Computed values

At the PBEsol level, a two-dimensional (2D) nanosheet of GeBiSbSe<sub>4</sub> shows an electron affinity χ of 4.8 eV. At the HSE06@PBE level, HgSiN2 (Pna21) (at 2.5 GPa) shows a computed min. direct gap of 2.085 eV. At the PBEsol level, orthorhombic BaSi<sub>6</sub>N<sub>8</sub> (No. 44) shows a lowest zone-centre optic mode frequency (negative when imaginary) of 90.72 1/cm, an ε<sub>∞</sub> (isotropic average) of 4.815 and a long-wavelength index of refraction (isotropic average) of 2.194. According to HSE06@PBE, monoclinic SnCdO<sub>3</sub> (No. 8) has a computed energy band gap of 1.6 eV. Measurements on SnCdO3 (perovskite) find a band gap of 3.0 eV. At the RPBE level, Ti4C3N (Pm-3m) shows a ΔE<sub>f</sub> of -1.1 eV/atom. According to PBE, monoclinic AlSc<sub>3</sub>O<sub>6</sub> (No. 8) (in the unit cell of Ga<sub>3</sub>AlO<sub>6</sub>) has an average nearest-neighbor distance ⟨d<sub>NN</sub>⟩ of 1.858 Å and a mean radius of the first coordination shell around the scandium site of 2.016 Å. According to PET-MAD-S 1.6 (machine-learned potential), tetragonal AlPd<sub>2</sub>Ir<sub>2</sub>As (No. 99) has a ΔE<sub>f</sub> of -0.4 eV/atom. At the LDA level, monoclinic NiPd<sub>2</sub>PtSi<sub>4</sub> (No. 6) (remark: doubtful: it includes the strain energy of another functional's geometry) shows a ΔE<sub>f</sub> of -0.6 eV/atom. At the r²SCAN level, rock-salt SrTe (-0.8% equibiaxial strain in (001)) shows a lowest zone-centre optic mode frequency (negative when imaginary) of 113.9 1/cm. According to PBEsol, orthorhombic Ni<sub>5</sub>PtFe<sub>2</sub> (No. 47) (-1.2% equibiaxial strain in (100)) has a computed energy band gap of 0.0 eV. According to r²SCAN, monoclinic Ti<sub>7</sub>MnK<sub>3</sub>O<sub>17</sub> (No. 8) has a maximum local spin moment of 3.700 Bohr magnetons. At the LDA level, trigonal Mo<sub>4</sub>Ta<sub>2</sub>CN<sub>5</sub> (No. 156) (-2% equibiaxial strain in (0001)) shows a computed energy band gap of 0.0 eV. According to r²SCAN, Hf3Sn (Fm-3m) has a cell volume per atom of 21 Å3/atom. At the PBE level, hexagonal PdIrGe (No. 194) (remark: doubtful: it includes the strain energy of another functional's geometry) shows a ΔE<sub>f</sub> of -0.1 eV/atom. At the rev-vdW-DF2 level, monoclinic Zn<sub>2</sub>SrN<sub>2</sub> (No. 10) (under uniaxial strain of +1.6% in the [100] direction, other dimensions fixed) shows a computed energy band gap of 0.0 eV. When unstrained Zn2SrN2 (P-3m1) is measured, the band gap is 1.6 eV (powder). According to MACE-MPA-0+D3(BJ) (machine-learned potential), trigonal GaInPSb (No. 156) (-2.4% equibiaxial strain in (0001)) has a strain-induced change in total energy of 12.26 meV atom⁻¹ and an average in-plane stress (tensile positive) of -3.086 GPa. According to LDA, GeSiCSn (P3m1) has an average DOS within approximately ±0.2 eV of the Fermi level of 0.418 states/eV per atom and a mean Fermi speed of 7.810 10⁵ m/s. According to PBE, trigonal ZnHgTe<sub>2</sub> (No. 156) (-1.5% equibiaxial strain in (0001)) has a strain-induced change in total energy of 3.610 meV atom⁻¹ and an average in-plane stress (tensile positive) of -1.145 GPa. At the HSE06@PBE level, monoclinic GaAl<sub>3</sub>P<sub>4</sub> (No. 8) (+2.4% [010] uniaxial strain) shows a computed min. direct gap of 2.276 eV. At the PBE+D3(BJ) level, Cu2FI (P3m1) (remark: doubtful) shows an average DOS within approximately ±0.2 eV of the Fermi level of 0.059 states/eV per atom. According to PBEsol, Nb6As5P (C2) has a VRH shear modulus G of 100.6 GPa, an E<sub>VRH</sub> of 254.8 GPa, a Poisson's ratio (Hill) of 0.267, a longitudinal sound velocity v<sub>l</sub> (polycrystalline) of 6.325 km/s, a polycrystalline transverse sound velocity of 3.568 km/s and a θ<sub>D</sub>^el of 460.8 K. According to LDA, Ru (-3.6% equibiaxial strain in (11-20)) has a cell volume per atom of 13 Å3/atom. As measured, unstrained Ru (P63/mmc) has a volume of 13.57 Å³/atom (diffraction). At the r²SCAN level, orthorhombic MnCd<sub>2</sub>SeTe<sub>2</sub> (No. 44) (biaxially strained by -3% in the (001) plane, cell otherwise fixed) shows a net magnetization of 0.8 Bohr magnetons per atom. At the HSE06 level, AlCl3 (R-3) shows a computed min. direct gap of 6.738 eV.